NaCaAsO$_{4}$ in Pnma, No. 62, at 300 K by r²SCAN → frequency at 50% cumulative lattice thermal conductivity 59 cm^-1, frequency at 90% cumulative lattice thermal conductivity 135 cm^-1
RuLaCa2O6 in #2 by r²SCAN → vibrational contribution to the free energy at 50 K 59 meV/atom, vibrational contribution to the free energy at 100 K 58 meV/atom, vibrational contribution to the free energy at 200 K 47 meV/atom, vibrational contribution to the free energy at 298 K 29 meV/atom, vibrational contribution to the free energy at 600 K -63 meV/atom, vibrational contribution to the free energy at 1000 K -243 meV/atom
Sr$_{2}$Pd$_{3}$O$_{8}$ in R-3m, No. 166, at 600 K by r²SCAN → frequency at 50% cumulative lattice thermal conductivity 73 cm^-1, frequency at 90% cumulative lattice thermal conductivity 251 cm^-1
Na$_{2}$Ni$_{3}$(PO$_{4}$)$_{2}$(OH)$_{2}$ in C2/m, No. 12 by r2SCAN+U → rms displacement of O along the a axis at 298 K 0.093 Å, r.m.s. amplitude of vibration of oxygen parallel to the b axis at 298 K 0.105 Å, root-mean-square displacement of oxygen along the c axis at 298 K 0.087 Å
HgC$_{12}$N$_{6}$H$_{8}$Br$_{2}$ in P-1, No. 2, free holes by HSE06 + spin-orbit coupling → maximum power factor divided by relaxation time at 300 K 8.6 ×10¹⁰ W/(m K² s), maximum power factor divided by relaxation time at 600 K 13 ×10¹⁰ W/(m K² s), maximum power factor divided by relaxation time at 900 K 14 ×10¹⁰ W/(m K² s)
AuV$_{2}$S$_{4}$ in Imm2, No. 44 by r²SCAN → averaged Au self-IFC 121 N/m, averaged V self-IFC 267 N/m, averaged S self-IFC 191 N/m
Sb2Te5 in C2/m by HSE06 + spin-orbit coupling → undoped electrical conductivity normalised by relaxation time τ (third principal axis, 300 K) 3.8e-05 ×10¹⁸ per Ω m s, undoped electrical conductivity normalised by relaxation time τ (third principal axis, 600 K) 0.011 ×10¹⁸ per Ω m s, undoped electrical conductivity normalised by relaxation time τ (third principal axis, 900 K) 0.092 ×10¹⁸ per Ω m s
V$_{4}$O$_{9}$ in C2/m, No. 12 by r2SCAN+U → volume per atom 13.5 Å^3/atom; vs experiment: V4O9 (Pnma): volume = 11.76 Å³/atom (diffraction)
Cu$_{2}$MgGeTe$_{4}$ in I-42m, No. 121 by HSE06 + spin-orbit coupling → ratio of a-axis electrical conductivity to relaxation time at 600 K without doping 0.0051 ×10¹⁸ per Ω m s, ratio of a-axis electrical conductivity to relaxation time at 900 K without doping 0.094 ×10¹⁸ per Ω m s, c-axis electrical conductivity per relaxation time σ/τ of the undoped material at 600 K 0.0045 ×10¹⁸ per Ω m s, c-axis electrical conductivity per relaxation time σ/τ of the undoped material at 900 K 0.078 ×10¹⁸ per Ω m s
β-Ga2Se3 in Cc by r²SCAN → implicit (volume expansion) part of the temperature derivative of the energy gap at 300 K -0.08 meV/K, zero-point lattice expansion (ZPLE) contribution to the band gap ZPR -7 meV, ΔE$_{g}$(300 K) from thermal expansion (incl. zero-point) -25 meV
Ba$_{2}$ZnTeO$_{6}$ in R-3m, No. 166, mobile electrons by r2SCAN + spin-orbit coupling → thermopower S with 1e+18 carriers/cm³ at 900 K -528 μV/K, thermopower S with 1e+19 carriers/cm³ at 900 K -332 μV/K, thermopower S with 1e+20 carriers/cm³ at 900 K -154 μV/K
GaAl$_{2}$Te$_{3}$ in C2/m, No. 12 by r2SCAN+rVV10 → closest Ga–Al contact distance 2.47 Å, shortest Al–Al bond length 2.55 Å, closest Al–Te contact distance 2.63 Å
Ga$_{5}$P$_{3}$Te$_{3}$ in Pmm2, No. 25, at 300 K by r2SCAN+rVV10 → a-axis phonon thermal conductivity κ$_{ph}$ 12 W/(m·K), κ$_{L}$ along b 5.4 W/(m·K), κ$_{lat}$ (c axis) 5.6 W/(m·K)
CePt$_{2}$ in Fd-3m, No. 227 by r²SCAN → calculated band gap in the presence of spin-orbit coupling 0.00 eV
Ga2AlSb3 in I-4m2, at 600 K by r2SCAN+rVV10 → median mean free path of heat-carrying phonons 440 nm, κ-weighted median phonon speed 2.4 km s⁻¹, κ-weighted median phonon relaxation time 170 ps
BaIn$_{2}$O$_{4}$ in Pnma, No. 62 by r²SCAN → high-frequency dielectric constant 4.43, ionic dielectric constant 9.63, refractive index n 2.11, double refraction 0.053, sub-bandgap reflectance 0.127, electronic polarizability α$_{e}$ 12.7 Å³ per formula unit
pyrochlore Gd$_{2}$Sn$_{2}$O$_{7}$ by r²SCAN → total magnetic moment per atom 0.00 μB/atom
CdZnSe$_{2}$ in P-4m2, No. 115 by HSE06 + spin-orbit coupling → σ/τ at zero doping and T = 900 K 9.5e-05 ×10¹⁸ per Ω m s
PdBr$_{2}$ in C2/c, No. 15 by r2SCAN+rVV10 (remark: without LO-TO splitting) → highest phonon wavenumber at q = 0 (without LO–TO splitting) 264 cm^-1
Y$_{3}$CuGeSe$_{7}$ in P6$_{3}$, No. 173, mobile electrons by HSE06 + spin-orbit coupling → thermopower S with 1e+18 carriers/cm³ at 600 K -564 μV/K, thermopower S with 1e+19 carriers/cm³ at 600 K -367 μV/K, thermopower S with 1e+20 carriers/cm³ at 600 K -185 μV/K, thermopower S with 1e+21 carriers/cm³ at 600 K -47 μV/K
YSc$_{2}$N$_{3}$ in P-3m1, No. 164, at 300 K by r²SCAN → third- to second-order force ratio F$_{3}$/F$_{2}$ in percent at classical thermal displacements 11, 4ph percentage of the scattering rate of heat-carrying modes 5, 100 × κ$_{C}$/(κ$_{P}$ + κ$_{C}$) 3
MnSbSe$_{2}$Br in Pnma, No. 62 by r2SCAN+rVV10 → averaged Mn self-IFC 66 N/m, averaged Sb self-IFC 104 N/m, averaged Se self-IFC 99 N/m, averaged Br self-IFC 56 N/m
Ca2InN in Cmcm by r²SCAN → averaged Ca self-IFC 109 N/m, averaged In self-IFC 51 N/m, averaged N self-IFC 116 N/m
CdSe in Fm-3m by HSE06 + spin-orbit coupling → undoped Seebeck coefficient at 300 K in the density-of-states scattering model -468 μV/K, undoped Seebeck coefficient at 600 K in the density-of-states scattering model -255 μV/K, undoped Seebeck coefficient at 900 K in the density-of-states scattering model -186 μV/K